Formula	Symmetry	Case	Method	Remark	Result	lab value
O3-type CoNaO2	-	pressurized to 20 GPa	DFT (PBE)	-	volume change -10.67 %	-
laffittite (HgAgAsS3)	-	biaxial ε∥ = +1%, (001) plane	mBJ	-	conduction-band effective mass 0.54 m0	-
Cd3CS	#47	-	DFT-LDA	without LO-TO splitting	highest-frequency Γ mode without LO–TO splitting 764 1/cm	-
CuNiRu	#107	+1.5% [100] uniaxial strain, lateral dimensions fixed	DFT (PBE)	-	N(E) within ~0.2 eV of EF 1.301 states/eV per atom; ⟨vF⟩ 2.693 10⁵ m/s; strain-induced change in total energy 2.525 meV per atom; uniaxial stress (tension positive) 4.302 GPa	-
SnGe3	#12	-	DFT (r2SCAN)	doubtful	N(E) within ~0.2 eV of EF 0.034 states/eV per atom	-
ZrNi6Ge3Si3	P-6m2	-	PET-OMat-S (machine-learned potential)	-	bulk modulus B 156 GPa	-
cubic CaTiO3	Pm-3m	-	DFT (r2SCAN)	-	Hill shear modulus 116.6 GPa; Hill-averaged Young's modulus 291.0 GPa; stiffness matrix element C11 369.5 GPa; stiffness matrix element C12 103.4 GPa; stiffness matrix element C44 106.8 GPa	CaTiO3 (Pnma): shear modulus 106 GPa (ultrasonic interferometry)
ScMgS2I	#119	biaxial ε∥ = +1.5%, (001) plane	DFT (PBEsol)	-	strain-induced change in total energy 1.776 meV per atom; ⟨σ∥⟩ (tension positive) 0.744 GPa	-